At the DFT-PBE level, a chlorine substitutional on carbon in a sheet of YCI (dopant: Cl, 12.5%) shows a work function φ of 4.49 eV.
According to SCAN, the (110) zinc-blende CdS surface (film 6.3 angstroms in thickness) (remark: doubtful: it includes the strain energy of another functional's geometry) has a surface energy σ of 0.50 J/m^2.
According to PBE+D3(BJ), SiSeS (Ima2) has a mean S–neighbor distance (2 nearest neighbors) of 2.153 Å.
According to MACE-MPA-0 (machine-learned potential), a neutral germanium self-interstitial in ordered Ge0.2Si0.8 (Cm) (in the silicon-rich limit, using a cell of 30 atoms) has a defect formation energy of 3.36 eV.
According to SevenNet-0 (machine-learned potential), a neutral Ta-on-Nb antisite in TaNbCN (R3m) (28-atom cell, from the pure elements) has a defect formation energy of -0.19 eV.
According to DFT-PBEsol, the (11-20) rhombohedral AlLaO3 surface (film 5.4 angstroms in thickness) has an E_vac − E_CBM of 2.20 eV.
At the DFT-PBE level, BaS2 (Cmmm) shows an atomic volume of 30.8 A^3/atom. Measurements on BaS2 (C2/c) find a volume of 29.04 Å³/atom (diffraction).
At the DFT-r2SCAN level, the neutral silicon vacancy in PbGeCSi (R3m) (28-atom supercell) shows a mean density of states in a window of roughly ±0.4 eV centred on E_F of 0.274 states/eV per atom.
At the vdW-DF level, ordered Al0.5Ga0.5P0.5As0.5 (Pmc2_1) shows a ΔH_mix relative to Al2PAs (Pmc21) and Ga2PAs (Pmc21) of 1.769 meV/atom.
At the DFT-PBEsol level, the (100) SnNiAg2 surface (P4/nmm) (film 6.3 angstroms in thickness) shows an average nearest-neighbor distance ⟨d_NN⟩ of 2.636 Å, a slab thickness d between the centres of the outermost atoms of 4.493 Å and a shortest interatomic distance of 2.516 Å.
At the DFT-PBE level, Ti3PbBa2O9 (P3m1) (remark: doubtful) shows a m_h* (harmonic average over directions) of 1.444 mₑ.
At the DFT-r2SCAN level, ordered Al0.25Ga0.75P (P-43m) shows an atomic volume of 20.3 A^3/atom.
At the DFT-PBE level, an iodine substitutional on tellurium (site 1 of 2) in Pt3Se4Te2 (P3m1) (1 out of 8) shows a mean density of states in a window of roughly ±0.4 eV centred on E_F of 0.335 states/eV per atom.
At the DFT-r2SCAN level, Al substituting for Sn in SnGeTe2 (Cm) (1 in 9) (remark: doubtful: the cells may differ in a second way, such as a distortion that only some of them made, so their differences needn't come from the stated change) shows an energy of substitution of 0.40 eV.
According to DFT-PBEsol, the neutral oxygen vacancy (next to 1 Nb, 1 Ti and 1 W) in Ti2WNbO8 (Cmmm) (24-atom host supercell, chemical potentials taken from the elemental phases) has a defect formation energy of 5.43 eV.
According to DFT-HSE06, the (11-20) surface of Cr2SbTe (P-6m2) (4.0 Å film) has a net magnetization of 1.75 μB/atom.